## C54 titanium disilicide in No. 70, -1.2% uniaxial strain along [100]
r2SCAN meta-GGA results
lowest ω$_{opt}$(Γ) (< 0 if imaginary): 197.6 cm^-1

## SrGe2Br3Cl3 in Cm
r2SCAN+rVV10 results
remark: doubtful: the cells may differ in a second way, such as a distortion that only some of them made, so their differences needn't come from the stated change
formation energy: -1.44 eV atom⁻¹

## triclinic As$_2$SO in No. 2
rVV10 results
remark: doubtful: the cell and its end members may not have kept one structure
formation energy referenced to the C2/m phases of AsS and AsO: 31.66 meV/atom

## tetragonal ordered Zn$_2$Se$_{0.5}$S$_{0.5}$Po in No. 82, +3% uniaxial strain along [110]
PBEsol+D3 results
volume per atom: 25.4 Å³/atom

## cubic AlFeCo$_2$ in No. 225, +1.5% uniaxial strain along [111]
EAM (force field) results
volume per atom: 12.2 Å³/atom

## Ti3Te in Pm-3n
DFT (PBEsol) results
DOS within ~0.2 eV of E$_F$: 1.487 states/eV per atom

## cubic Ir$_3$Cr in No. 221, +1.5% biaxial strain in the (110) plane
r2SCAN meta-GGA results
lowest ω$_{opt}$(Γ) (< 0 if imaginary): 117.6 cm^-1

## D03 triiron aluminide, -1% biaxial strain in the (001) plane
HSE12s results
remark: doubtful: the cells may be in different spin or electronic states, so their differences needn't come from the stated change
DOS within ~0.2 eV of E$_F$: 0.192 states/eV per atom
spin polarisation near the Fermi level: 11.83 %
highest spin magnetic moment among all atomic sites: 3.383 Bohr magnetons
E$_{strained}$ − E$_{unstrained}$: 0.650 meV/atom
average of the two in-plane principal stresses (tension taken as positive): -0.921 GPa
expt.: unstrained Fe3Al (D03, Fm-3m): ordered moment = 1.46 μB (for Fe, Fe1 site)

## hexagonal SnW in No. 191, on the lattice of VSn
HSE06 hybrid DFT results
calculated electronic band gap: 0.00 eV

## ZrIrSb in F-43m, -2.4% biaxial strain in the (001) plane
PET-OMat-S+D3(BJ) (machine-learned potential) results
E$_{strained}$ − E$_{unstrained}$: 19.93 meV/atom
average of the two in-plane principal stresses (tension taken as positive): -6.660 GPa

## tetragonal IrLaNaSr$_2$ in No. 123, on the lattice of Sr2CaLaIr
AM05 results
DOS within ~0.2 eV of E$_F$: 0.600 states/eV per atom

## L12 Co$_3$Ti, -1.2% biaxial strain in the (111) plane
DFT (PBEsol) results
magnetization M: 0.11 μ_B/atom

## hexagonal AlNaAsH in No. 186, +2% uniaxial strain along [11-20]
r2SCAN meta-GGA results
static dielectric constant κ: 10.2

## inverse perovskite SnCa$_3$O, -1.5% uniaxial strain along [111]
r2SCAN+SOC results
volume per atom: 22.3 Å³/atom
expt.: unstrained SnCa3O (Pm-3m): volume = 22.59 Å³/atom (diffraction)

## hexagonal ZnCsAs in No. 187
PBEsol+D3(BJ) results
formation energy: -0.42 eV atom⁻¹

## tetragonal AuCu$_2$Y$_2$Ca in No. 107
r2SCAN+D3(BJ)-ATM results
DOS within ~0.4 eV of E$_F$: 0.595 states/eV per atom